DFT results

compound, symmetry, case, method, remark, result, observed
NbCoPb, F-43m, +4.5% biaxial strain in the (110) plane, PBEsol, -, mean atomic volume 18.6 Å^3/atom, -
ordered In₀.₅Ga₀.₅Se, R3m, -, PBE+D3(BJ), -, reciprocal of the direction-averaged inverse hole effective mass 0.129 mₑ, -
alumotantite (TaAlO₄), -, "+1.6% biaxial strain in (010), no Poisson relaxation", HSE06, -, calculated minimum direct energy gap 4.987 eV, -
HfSnSr₂O₆, P4/mmm, at 8 GPa, HSE06@PBE, -, calculated minimum direct energy gap 5.290 eV, -
1T-TaSe₂, -, at 2 GPa, PBE+D3(BJ), -, mean atomic volume 20.2 Å^3/atom, TaSe2 (P63/mmc) at ambient pressure: volume 21.58 Å³/atom (diffraction)
Y2C3, I-43d, -0.5% uniaxial strain along [111], PET-OMat-S (machine-learned potential), -, mean atomic volume 14.0 Å^3/atom, -
rock-salt NaF, Fm-3m, -, PBEsol, -, low-frequency dielectric constant 5.2, static permittivity 5.05
ScPb2TaO6, Amm2, +4.5% biaxial strain in the (100) plane, HSEsol, -, calculated minimum direct energy gap 3.725 eV, -
CdTeMoO₆, -, "sheet, biaxially strained in plane by +0.5%", HSE06@PBE, -, conduction band minimum below the vacuum level 4.04 eV, -
MgI₂, R3̄m, (0001) in-plane biaxial strain of -2.4%, vdW-DF, -, E_strain 7.986 meV per atom; ⟨σ∥⟩ (tension positive) -1.512 GPa, -
AlGaIn₂Sb₄, Pmm2, -, MACE-MPA-0 (machine-learned potential), -, mean atomic volume 32.8 Å^3/atom, -
ZrTiN2, P4/mmm, -, revPBE, doubtful: it includes the strain energy of another functional's geometry, E_f -1.50 eV per atom, -
VBiC₂, P6₃mc, (0001) in-plane biaxial strain of -1.2%, SevenNet-0+D3(BJ) (machine-learned potential), doubtful: it relaxed to a cell whose proportions differ from the given one's by over 8%, mean atomic volume 14.4 Å^3/atom, -
Ba2TiRuO6, Fm-3m, -, SevenNet-l3i5 (machine-learned potential), -, frequency of the lowest Γ-point optical mode (negative values denote imaginary frequencies) 118.9 cm-1, -
InS, P-6m2, at 1.5 GPa, LDA (VWN), -, calculated Eg 0.55 eV, "InS (Pnnm) at ambient pressure: band gap 1.9 eV (single crystal, 300 K, optical measurements)"
SnHfGe₄Si₂O₁₆, Cm, (100) in-plane biaxial strain of -2%, r2SCAN, -, E_strain 14.31 meV per atom; ⟨σ∥⟩ (tension positive) -11.40 GPa, -
CuPt-ordered InGaAs2, R3m, -, PET-OMAD-S (machine-learned potential), -, mean atomic volume 25.5 Å^3/atom, -
rock-salt ZnO, Fm-3m, -0.8% biaxial strain in the (001) plane, GW (G₀W₀@LDA), -, calculated Eg 2.63 eV, "unstrained ZnO (hexagonal): band gap 3.2 eV (300 K, direct)"
Os₃LuB₂, P6/mmm, "+1.6% biaxial strain in (101̄0), no Poisson relaxation", PBEsol, -, electronic density of states near the Fermi level (within about 0.2 eV) 0.529 states/eV per atom; E_strain 12.73 meV per atom; ⟨σ∥⟩ (tension positive) 9.437 GPa, -
ordered Sn₀.₁Si₀.₄Ge₀.₅, R3m, (0001) in-plane biaxial strain of -3%, GFN1-xTB (tight binding), -, calculated Eg 0.00 eV, -
Mn₂SrBaO₆, P6̄m2, under uniaxial strain of -2.4% in the [11̄00] direction, r2SCAN, not the ground state, magnetic moment per atom 0.60 μB/atom, -
matlockite (PbFCl), -, "uniaxially strained by -4.5% along [001], zero transverse strain", PBE, -, E_strain 8.724 meV per atom; uniaxial stress σ (positive in tension) -3.235 GPa, -
Al₂GaBAs₄, Cm, -, LDA, doubtful: it includes the strain energy of another functional's geometry, E_f -0.02 eV per atom, -
PbCd2S3, Imm2, -, PBE, -, E_f -0.58 eV per atom, -